Computed values

We ran CHGNet 0.3.0 (machine-learned potential) on delta-AuSn (P63/mmc) and found that its cell volume per atom is 24.0 Å³/atom. As measured, it has a volume of 22.35 Å³/atom (diffraction).
When orthorhombic GeSe is calculated with rSCAN, the effective mass of electrons is 0.25 m0.
We ran GGA-PBE on CuLaOS (P4/nmm, No. 129) (remark: without LO-TO splitting) and found that its highest phonon wavenumber at q = 0 (without LO–TO splitting) is 450 cm^-1.
We ran r²SCAN on ordered ZnS0.5Te0.5 (R3m, No. 160) (under uniaxial strain of +2.25% in the [0001] direction) and found that its elastic strain energy is 3.500 meV atom⁻¹ and its axial stress under uniaxial loading (tensile positive) is 2.296 GPa.
When ε-MoO3 (under uniaxial strain of +1% in the [010] direction) is calculated with rev-vdW-DF2, the a-axis lattice constant is 3.893 Å, the lattice parameter b is 3.740 Å, the lattice parameter c is 7.213 Å, the density is 4.682 g/cm^3, the avg. NN distance r_NN is 1.773 Å and the shortest Mo–neighbor distance in the first coordination shell is 1.684 Å. When MoO3 (P21/m) is measured, a = 3.954, b = 3.687, c = 7.095 Å (on the paper's own axes). When unstrained MoO3 (rhombic, Pnma) is measured, the density is 4.7 g/cm³.
We ran LDA on FeCl2 (C2/m, No. 12) (cell parameters taken from MnCl2) and found that its largest atomic spin magnetic moment is 3.347 μB. Experiment gives unstrained FeCl2 (R-3m) an ordered moment of 4.5 μB (for Fe, neutron diffraction).
We ran PET-MAD-S 1.6 (machine-learned potential) on Ge3As4 (P31c, No. 159) and found that its lowest zone-center optical phonon frequency (negative if imaginary) is 45.02 cm^-1.
When a 2D form of GeSb2SeTe3 is calculated with rev-vdW-DF2, the calculated direct band gap is 0.757 eV.
When Cr2NiFe3O8 (C2/m, No. 12) is calculated with PBE+U, the largest atomic spin magnetic moment is 4.270 μB.
When a sheet of InSbTe3 (+1.6% biaxial strain in its plane) is calculated with MS2 (remark: doubtful), the CBM depth below vacuum is 4.98 eV.
We ran r²SCAN on alpha-Sn and found that its D(E) averaged from about 0.2 eV below to about 0.2 eV above E_F is 0.041 states/eV per atom.
When WHfO4 (C2/m, No. 12) is calculated with GGA-PBE, the cell volume per atom is 12.9 Å³/atom.
We ran GGA-PBEsol on TaNbN (Cm) (+4.5% biaxial strain in the (001) plane) and found that its a-axis lattice constant is 5.497 Å, its lattice parameter b is 9.522 Å, its lattice parameter c is 4.756 Å, its density is 11.52 g/cm^3, its avg. NN distance r_NN is 2.177 Å and its shortest Nb–neighbor distance in the first coordination shell is 2.186 Å.
When Sn2Si3 (Cm) is calculated with SevenNet-0 (machine-learned potential) (remark: without LO-TO splitting), the highest phonon wavenumber at q = 0 (without LO–TO splitting) is 435 cm^-1.
When Mn2NiF6 (P42/mnm) is calculated with r²SCAN, the largest atomic spin magnetic moment is 4.610 μB.
When Ni8CoFe2Mn (Pmm2, No. 25) is calculated with PW91, the D(E) averaged from about 0.4 eV below to about 0.4 eV above E_F is 0.836 states/eV per atom, the spin polarization P close to the Fermi level is -35.55 % and the largest atomic spin magnetic moment is 3.253 μB.